Simulation summary

| compound | symmetry | case | theory | remark | result | lab value |
|---|---|---|---|---|---|---|
| InBa$_{2}$SbO$_{6}$ | Fm-3m | - | DFT-r2SCAN | - | magnetic moment 0.00 μB per atom | - |
| (112)-oriented W$_{3}$Si$_{4}$ surface | I4/mmm | - | r²SCAN+rVV10 | - | E$_{surf}$ 2.93 J m⁻² | - |
| Sn$_{7}$GeO$_{16}$ | Immm | - | G0W0 with spin-orbit coupling | - | computed bandgap energy 3.33 eV | - |
| CrBi$_{31}$O$_{32}$Se$_{16}$ | Cmm2 | - | DFT-r2SCAN | - | formation energy from the elements -1.06 eV atom⁻¹ | - |
| Pd$_{3}$Se$_{2}$ | R32 | - | RPA on RPBE's orbitals, for r²SCAN+rVV10's lowest face | - | RPA surface energy 0.79 J m⁻² | - |
| InCu$_{2}$BSe$_{4}$ | I-4 | - | HISS | - | computed E$_{g}$ (HISS) 2.22 eV; computed excess of the smallest direct bandgap over the fundamental bandgap at the HISS level 0.00 eV | - |
| Sm₃InS₆ | Cmc2₁ | - | DFT-r2SCAN | 4f moments left out | magnetic moment 0.00 μB per atom | - |
| BiGa2S4 | P4/nnc | - | r²SCANh | - | computed min. direct gap 3.53 eV; computed band gap in the presence of spin-orbit coupling 2.51 eV; mass per unit volume 4.55 g/cm3; energy relative to competing phases -33 meV/atom | - |
| ZnRu$_{2}$U | P4/mmm | - | DFT-r2SCAN | - | average volume per atom 15.7 Å³/atom | - |
| AuBiO$_{2}$ | C2/c | - | DFT-r2SCAN | - | formation energy from the elements -0.76 eV atom⁻¹ | - |
| AgCuIn₂Se₂Te₂ | #5 | - | r²SCAN+rVV10 | - | formation energy from the elements -0.41 eV atom⁻¹ | - |
| Ag2CdGeTe4 | I-4 | neutral Ag vacancy, Ag-rich | DFT-r2SCAN | - | formation enthalpy 0.42 eV | - |
| NiAsO$_{3}$ | P-31m | - | r²SCAN+U | - | magnetic moment 0.00 μB per atom | - |
| spinel magnesium scandium selenide | Fd-3m | - | derived from HSE06, and from the study of doping limits (r²SCAN+rVV10, against HSE06's band edges) | - | energy difference between the n-type and p-type doping limits 2.29 eV | - |
| IrSr | Cmcm | - | r²SCAN+rVV10 | - | incompressibility 66 GPa | - |
| Be$_{2}$PN$_{3}$ | Cmc2$_{1}$ | - | DFT-r2SCAN | - | incompressibility 231 GPa | - |
| (112)-oriented ZnRh$_{2}$W surface | I4/mmm | - | the study of adsorption in HSE06 (starting from r²SCAN's structures) | - | hybrid-DFT (HSE06) adsorption energy for *H -0.86 eV; energy of adsorption of CO from the Heyd–Scuseria–Ernzerhof (HSE06) functional -2.015 eV; HSE06 adsorption energy difference E$_{ads}$(H) − E$_{ads}$(CO) 1.16 eV | - |
| Ga$_{8}$As$_{7}$P | F-43m | - | DFT-HSE06 | - | computed band gap in the presence of spin-orbit coupling 1.38 eV | - |
| MnNaF$_{4}$ | P2$_{1}$/c | - | DFT-r2SCAN | the magnetic order is undecided | maximum local magnetic moment 3.24 μB; magnetisation μ$_{0M}$ 0.61 T; FM stabilisation energy against the most favourable competing order 0.0 meV per magnetic atom | ordered moment = 3.52 μB (for Mn, 4 K, neutron powder diffraction) |
| GaZn$_{2}$Ti$_{3}$ | Cmmm | - | DFT-r2SCAN | - | Wulff shape elongation 1.12; particle flatness (Wulff model) 1.01; mean specific surface energy of the Wulff polyhedron 1.818 J m⁻²; formation energy of a 5 nm nanoparticle -0.142 eV atom⁻¹; equilibrium crystal shape (ECS) sphericity Ψ 0.93 | - |
| Rb2Tl2V2O7 | P-3m1 | - | DFT-r2SCAN | - | computed bandgap energy 2.72 eV | - |
| (0001)-oriented Pt$_{3}$Sc$_{3}$Li$_{2}$ surface | P6$_{3}$/mcm | - | DFT-r2SCAN | - | vacuum work function 3.32 eV | - |
| Al$_{2}$MgGeN$_{4}$ | Pc | - | a search for surface states (r²SCAN) | - | computed energy range of the band gap covered by surface states 1.09 eV; computed energy by which filled surface states extend into the bandgap 0.51 eV; computed energy depth to which empty surface states extend into the bandgap 0.58 eV | - |
| praseodymium niobate | C2/c | - | DFT-r2SCAN | - | mass per unit volume 6.01 g/cm3; energy relative to competing phases -98 meV/atom | - |